Simulation summary

Within GGA-PBEsol, Tl2Au4S3 (Pmmn) is found to have a calculated width of the largest electronic gap close to E_F of 0.929 eV and a calculated energy gap between occupied and unoccupied states of 0.929 eV. In experiments on Tl2Au4S3 (phase not stated), the band gap is 1.63 eV (direct).

The point defect Se_O (3-fold site) in AgGaO2 (No. 33) (on 1 of 16 sublattice sites) was studied in MVS, where its calculated width of the largest electronic gap close to E_F equals 0.536 eV and its calculated energy gap between occupied and unoccupied states equals 0.536 eV. Experimentally, undoped AgGaO2 (Pna21) has a band gap of 2.19 eV (powder).

Within HSE, the point defect Te_I in PbBrI (No. 166) (on 1 of 8 sublattice sites) is found to have a calculated width of the largest electronic gap close to E_F of 1.966 eV, a calculated energy gap between occupied and unoccupied states of 0.000 eV, a net spin magnetic moment per cell of 1 Bohr magnetons and a maximum atom-resolved spin moment of 0.395 Bohr magnetons.

The neutral point defect v_S in a sheet of HfSn2S2Se4 (supercell size: 27 atoms) was studied in HSE, where its calculated width of the largest electronic gap close to E_F equals 1.113 eV and its calculated energy gap between occupied and unoccupied states equals 1.113 eV.

Within HSE03, Y3Sc2GaN6 (Cm) is found to have a calculated width of the largest electronic gap close to E_F of 1.493 eV and a calculated energy gap between occupied and unoccupied states of 1.493 eV.

Bi substituting for Se (site 3 of 4) in AuPSe4 (P-1) (1 in 24) was studied in HSE06+D3(BJ), where its calculated width of the largest electronic gap close to E_F equals 0.830 eV and its calculated energy gap between occupied and unoccupied states equals 0.000 eV.

Within r2SCAN+D4, the neutral point defect Ga_P (site 3 of 4) in InGa3P2As2 (No. 160) (supercell size: 48 atoms) (remark: doubtful: the moment doesn't fit the electron count, so bands are partly filled on this k-mesh) is found to have a calculated width of the largest electronic gap close to E_F of 0.276 eV and a calculated energy gap between occupied and unoccupied states of 0.000 eV.

The point defect Te_Se (site 1 of 2) in a sheet of ZrSe2I2 (on 1 of 12 sublattice sites) was studied in SCAN+rVV10, where its calculated width of the largest electronic gap close to E_F equals 1.588 eV and its calculated energy gap between occupied and unoccupied states equals 1.588 eV.

Within TASK, MgCd3Sn2O6 (No. 6) is found to have a calculated width of the largest electronic gap close to E_F of 1.618 eV and a calculated energy gap between occupied and unoccupied states of 1.618 eV.

Ba3Sn2O7 (I4/mmm) was studied in DD-r2SCANH, where its calculated width of the largest electronic gap close to E_F equals 4.654 eV and its calculated energy gap between occupied and unoccupied states equals 4.654 eV.

Within HSEsol, the neutral point defect Y_Co in NaYCo4O8 (No. 216) (supercell size: 28 atoms) is found to have a calculated width of the largest electronic gap close to E_F of 3.021 eV.

Within HSE, the point defect Au_W in WO3 (No. 113) (doped with 12.5% gold) (remark: doubtful) is found to have a calculated width of the largest electronic gap close to E_F of 1.430 eV, a net spin magnetic moment per cell of 0.500 Bohr magnetons and a maximum atom-resolved spin moment of 0.103 Bohr magnetons. Experiment gives WO3 (P21/c) a band gap of 2.6 eV (n-type).